- W<sub>3</sub>MoSe<sub>4</sub>Te<sub>4</sub> in Pmm2, -3% uniaxial strain along [001]: PBE+D3(BJ) (remark: doubtful) directional harmonic mean hole mass ⟨1/m<sub>h</sub>*⟩⁻¹ 0.579 m_e
- PbI<sub>2</sub>, atomically thin sheet: GGA-PBE conduction band minimum below the vacuum level 3.96 eV
- MgZnO2 in R-3m, -4.5% biaxial strain in the (0001) plane: rev-vdW-DF2 theoretical minimum direct band gap 2.811 eV; vs expt.: MgZnO2 (alloy, P63mc): band gap 4.5 eV (film)
- Al$_{3}$Co$_{2}$Sm in P6/mmm, ε$_{biax}$ = +1.5% in the (0001) plane, all other strains zero: r²SCAN (remark: doubtful) average DOS within approximately ±0.2 eV of the Fermi level 1.130 states/eV per atom, spin polarisation near the Fermi level 15.14 %
- ordered Sc<sub>0.5</sub>In<sub>0.5</sub>N in R-3m, +1.2% biaxial strain in the (0001) plane: GGA-PBE mean atomic volume 12.4 Å^3/atom
- 2H-Ge, +4.5% shear strain between [1-100] and [0001]: r²SCAN (remark: without LO-TO splitting) highest optical phonon frequency at Γ 298 cm^-1; vs expt.: unstrained Ge (4-layer polytype, P63/mmc): highest zone-centre phonon 299 cm⁻¹ (powder, Raman)
- PdTe<sub>2</sub> in Pa-3: r²SCAN (remark: doubtful: differences from other cells or methods may come from unequal k-meshes, smearings or other settings) modulus of rigidity (Hill average) 24.62 GPa, E<sub>Hill</sub> 66.63 GPa, elastic stiffness coefficient c<sub>11</sub> 106.0 GPa, elastic stiffness coefficient c<sub>12</sub> 60.45 GPa, elastic stiffness coefficient c<sub>44</sub> 25.92 GPa
- Cr2SSe in P3m1: WC average DOS within approximately ±0.2 eV of the Fermi level 0.592 states/eV per atom, mean Fermi velocity ⟨v<sub>F</sub>⟩ 3.133 10⁵ m/s, spin polarisation near the Fermi level 93.48 %, maximum spin magnetic moment on a single atom 3.533 μB
- YScSi<sub>2</sub>O<sub>7</sub> in C2, +1% biaxial strain in the (001) plane: PET-OMAD-S (machine-learned potential) mean atomic volume 12.2 Å^3/atom
- Sc2Ge2Se5 in P-3m1: DFT-LDA directional harmonic mean hole mass ⟨1/m<sub>h</sub>*⟩⁻¹ 0.665 m_e, modulus of rigidity (Hill average) 25.56 GPa, E<sub>Hill</sub> 64.57 GPa, elastic stiffness coefficient c<sub>11</sub> 109.7 GPa, elastic stiffness coefficient c<sub>12</sub> 28.75 GPa
- CrTi<sub>2</sub>VC<sub>4</sub> in C2/m: GGA-PBEsol average DOS within approximately ±0.2 eV of the Fermi level 0.455 states/eV per atom
- CrNbVN<sub>3</sub> in P-62m: PET-OMat-S (machine-learned potential) mean atomic volume 10.1 Å^3/atom
- Li<sub>2</sub>VSe<sub>2</sub> in Fmm2: PW91 theoretical band gap 0.00 eV
- WMo<sub>3</sub>S<sub>6</sub>Se<sub>2</sub> in Cm: GFN1-xTB (tight binding) (remark: doubtful: it relaxed to a cell whose proportions differ from the given one's by over 8%; without LO-TO splitting) highest optical phonon frequency at Γ 414 cm^-1
- Ni<sub>2</sub>Pd<sub>2</sub>Si<sub>3</sub>Ge in Pm: GGA-PBE formation energy per atom -0.44 eV atom⁻¹
- WAg in Cmmm: GGA-PBEsol mean atomic volume 16.1 Å^3/atom
- ordered AlAs<sub>0.25</sub>Sb<sub>0.75</sub> in I-42m: SCAN compression modulus 61 GPa
- Cr<sub>4</sub>Fe<sub>2</sub>C in Fd-3m: GGA-PBE maximum spin magnetic moment on a single atom 1.410 μB
- Sc2MgO4 in R3m: DFT-LDA directional harmonic mean hole mass ⟨1/m<sub>h</sub>*⟩⁻¹ 1.003 m_e
- PdPtSTe in Pmm2: GGA-PBEsol mean atomic volume 22.1 Å^3/atom
- ZnAl2O4 spinel in Fd-3m, -1.2% biaxial strain in the (001) plane: DFT-LDA (remark: doubtful) directional harmonic mean hole mass ⟨1/m<sub>h</sub>*⟩⁻¹ 0.913 m_e
- rock-salt GaN in Fm-3m: GGA-PBE (remark: doubtful: it includes the strain energy of another functional's geometry) ΔE relative to the WZ phase 478.7 meV per atom
- Co2Ag2In3Al3 in Pm, -3% biaxial strain in the (001) plane: PET-OMat-S (machine-learned potential) mean atomic volume 18.0 Å^3/atom
- ordered In<sub>0.75</sub>Ga<sub>0.25</sub>N in P3m1, +1.5% biaxial strain in the (0001) plane: r²SCAN strain energy 5.272 meV per atom, mean biaxial stress (tension positive) 3.934 GPa